According to vdW-DF3-opt2, 1T-tantalum carbosulfide has a ΔHf of -1.02 eV atom⁻¹. At the r²SCAN level, the (2-10) facet of TiZn12Ge5O24 in P1 shows a γ_surf of 1.17 J/m². According to r²SCAN, Al4MgSc5 in P4/mmm has an average vacancy-set energy of 1.13 eV. At the r2SCAN+U level, ordered Ba0.2Sr0.8O in C2/m shows a ΔHf of -2.99 eV atom⁻¹. At the r²SCAN level, the (001) facet of CuZr3P8O28 in P1 shows a γ_surf of 0.63 J/m². At the RPBE level, the (110) facet of B2 CoFe shows a DFT-RPBE adsorption energy Ead of molecularly adsorbed H2O of -0.19 eV. At the r²SCAN level, the (01-15) facet of Ir2Ni3 in R-3m shows an electron work function of 5.17 eV. According to HSE, Ca2Ba2P3 in C2/m has a calculated minimum direct energy gap of 1.35 eV. According to r2SCAN+rVV10, Li2PdGe in F-43m has a crystal density of 5.93 g/cm³, an energy above the lowest-energy combination of other phases of -14 meV atom⁻¹, a cohesive energy (E_coh) of 3.47 eV atom⁻¹ and a N(EF) of 0.33 per eV per atom. According to r²SCAN, W7RuY16O48 in P1 (remark: the magnetic order is undecided) has a net spin moment of 0.03 μB per atom. At the r²SCAN level, TiSrSi3O9 in P-6c2 shows an atomic volume of 12.9 Å^3/atom. According to r2SCAN+rVV10, K2RuONCl5 (potassium pentachloronitrosylruthenate) in Pnma has a crystal density of 2.80 g/cm³, an energy above the lowest-energy combination of other phases of -5 meV atom⁻¹ and a cohesive energy (E_coh) of 3.67 eV atom⁻¹. According to r²SCAN, Mo5La36SeO72 in P-1 has a crystal density of 6.13 g/cm³, an energy above the lowest-energy combination of other phases of 16 meV atom⁻¹ and a cohesive energy (E_coh) of 6.68 eV atom⁻¹. According to a Pourbaix diagram (r2SCAN, with tabulated energies of ions and oxides), L10 NiPt in P4/mmm (pH: 7) has an energy above the Pourbaix hull at pH = 7 and E = 1.23 V of 1.72 eV atom⁻¹, a fraction of non-O, non-H atoms dissolved or released as gas at pH 7 and 1.23 V of 0.00 % and a volume of oxygen-bearing solid decomposition products relative to the original volume at 1.23 V and pH 7 of 2.5. At the an optimally tuned hybrid (PBE-based) level, calcium metagermanate wollastonite shows an optimally tuned short-range exact-exchange fraction of 31.8 % and a mean-square spread of the Wannier orbital chosen for optimal tuning of 1.02 Å². At the r²SCAN level, the (111) surface of Ga16PN15 in Im-3m (remark: perhaps lowered by a distortion) shows a γ_surf of 0.70 J/m². At the r2SCAN+U level, MoNaO3 in P21/c shows a ΔHf of -2.07 eV atom⁻¹. At the r²SCAN level, Ba3Ag4Bi4 in Immm shows a net spin moment of 0.00 μB per atom. According to HSE06+MBD-FI, InAsSe in Pnma (scheme: MBD-FI, parts: layers) has a HSE06+MBD-FI exfoliation energy of 17.0 meV Å⁻². At the PBEsol, at the ground state's structure level, ZrY2O5 in P21/c shows a predicted Ce³⁺ 5d level position below the host CBM of 0.32 eV. At the HSE06, as a correction to r2SCAN+rVV10 level, the (100) facet of VTaO4 in I41md shows an E_vac − E_VBM (HSE06) of 7.24 eV and a depth of the HSE06 conduction band edge below the vacuum level at the most stable surface of 4.50 eV. At the RPBE level, the (20-1) facet of ZrSc2 in C2/m (slab: large) shows a DFT (RPBE) adsorption energy for H* of -0.973 eV. At the r²SCAN level, the (210) facet of CsCl-type OsTi shows an electron work function of 4.08 eV. At the r²SCAN level, ReY2C2 in Pnma shows a crystal density of 7.75 g/cm³, an energy above the lowest-energy combination of other phases of -52 meV atom⁻¹, a cohesive energy (E_coh) of 6.75 eV atom⁻¹ and a N(EF) of 0.38 per eV per atom.